Calculated properties

Task: estimate the DFT (PBEsol) result for AuYZn4 in #216 (lattice fixed to that of YRhZn4).
Answer: reflectance R at λ = 589 nm 68.38 %, refractive index at 589 nm 3.205, k (589 nm) 4.781, refractive index at 193 nm 1.017 and k (193 nm) 1.938

Q: What does PET-OMat-S (machine-learned potential) give for AgCo2Ti2 in #127 (lattice fixed to that of Hf2Co2Ag)?
A: The G_Hill is 29.36 GPa, the aggregate Young's modulus Y (VRH) is 77.64 GPa, the elastic tensor component C11 is 109.4 GPa, the elastic tensor component C12 is 64.38 GPa, the elastic tensor component C13 is 51.61 GPa and the elastic tensor component C33 is 103.0 GPa.

Q: What does DFT (PBEsol) give for AcHO in #166?
A: The lattice constant a is 4.162 Å, the length of lattice vector c is 20.61 Å, the density ρ is 7.865 g/cm^3 and the average nearest-neighbor distance ⟨dNN⟩ is 2.537 Å.

In experiments on unstrained Fe0.5Ni0.5 (alloy, Fm-3m), the saturation moment per atom is 1.69 μB (experimental value quoted from Swartzendruber et al.).
Q: What does DFT (PBEsol) give for L10 FeNi (uniaxial strain ∥ [110]: +0.75%)?
A: The total magnetic moment per atom is 1.58 Bohr magnetons per atom.

Task: estimate the r2SCAN+D3(BJ) result for NbS6Sn2 in #12 (uniaxial strain ∥ [001]: -3%).
Answer: maximum first-shell bond length around niobium 2.498 Å and average Poisson strain 1.129 %

Q: What does hybrid DFT (HSE06) give for InVO4 in Cmcm (at 10 GPa)?
A: The theoretical direct gap Eg,dir is 4.787 eV.

Task: estimate the AM05 result for ordered Zr0.5Ti0.5PdSi in #160 (+2.4% equibiaxial strain in (11-20)).
Answer: theoretical energy band gap 0.54 eV

Q: What does DFT (r2SCAN) give for Ta2IrO6 in P-3m1?
A: The electronic density of states near the Fermi level (within about 0.2 eV) is 0.484 states/eV per atom, the G_Hill is 97.05 GPa, the aggregate Young's modulus Y (VRH) is 260.6 GPa, the elastic tensor component C11 is 422.2 GPa, the elastic tensor component C12 is 201.1 GPa and the elastic tensor component C13 is 211.9 GPa.

Task: estimate the DFT (PBEsol) result for Cr2Pt3 in #139.
Answer: electronic density of states near the Fermi level (within about 0.2 eV) 1.041 states/eV per atom and spin polarization P close to the Fermi level 9.00 %

Q: What does rMS-RPBEl give for Au2SbSn in #123?
A: The electronic density of states near the Fermi level (within about 0.2 eV) is 0.433 states/eV per atom and the Fermi-surface average of vF is 11.74 10⁵ m/s.

Task: estimate the LDA+SOC result for Ge3TaZr4 in #140 (remark: doubtful: it includes the strain energy of another functional's geometry).
Answer: formation enthalpy -0.79 eV/atom

Task: estimate the DFT (r2SCAN) result for Ge2O4Sn in #12.
Answer: formation enthalpy -1.49 eV/atom

Q: What does DFT (r2SCAN) give for Ba3Fe2O5 in #71?
A: The atomic volume is 16.6 A^3/atom.

Task: estimate the DFT (PBEsol) result for Tl2MgH4 in I4/mmm (remark: without LO-TO splitting).
Answer: maximum zone-center phonon frequency (no LO-TO splitting) 1268 cm^-1

Q: What does PBEsol+DMFT give for AuMgPdTa in #99?
A: The largest long-lived d-shell local moment in the paramagnetic state is 0.020 μB, the largest instantaneous d-shell magnetic moment is 0.684 μB and the quasiparticle mass enhancement factor m*/mb is 1.005.

Task: estimate the GAM result for Mg2MnWO6 in P21/c (no spin).
Answer: total energy relative to the ferromagnetically initialized calculation 3477 meV per Mn atom

Task: estimate the DFT (PBEsol) result for Ag7Ni in #12.
Answer: lowest q = 0 optical phonon frequency ν_opt (minus sign if imaginary) 62.50 cm^-1

Q: What does rev-vdW-DF2 give for Al2Ca2Se3Te2 in #164?
A: The hole eff. mass (directional harmonic avg.) is 0.569 m₀.

Experiment gives ZnO (P63mc) a volume of 11.90 Å³/atom (293 K, diffraction).
Task: estimate the DFT (PBEsol) result for h-BN-type zinc monoxide in #194.
Answer: atomic volume 11.4 A^3/atom

Task: estimate the MACE-MPA-0+D3(BJ) (machine-learned potential) result for M'-type yttrium orthotantalate (+2.4% shear, axes [100] and [010]).
Answer: strain energy 1.428 meV per atom and shearing stress (τ) 1.539 GPa

Task: estimate the DFT (PBEsol) result for Pt2PuSi2 in #129 (+0.5% equibiaxial strain in (001)) (remark: not the ground state).
Answer: total magnetic moment per atom 1.07 Bohr magnetons per atom

Task: estimate the hybrid DFT (HSE06) result for Ruddlesden-Popper dibarium stannate (uniaxial ε_[110] = +2%, ε⊥ = 0).
Answer: theoretical energy band gap 4.29 eV

Task: estimate the PBEsol+DMFT result for paramontroseite vanadium(IV) oxide (-0.8% equibiaxial strain in (010)).
Answer: largest long-lived d-shell local moment in the paramagnetic state 0.682 μB, largest instantaneous d-shell magnetic moment 1.584 μB and quasiparticle mass enhancement factor m*/mb 2.059

Task: estimate the HISS result for AuMoPt in #65.
Answer: atomic volume 15.6 A^3/atom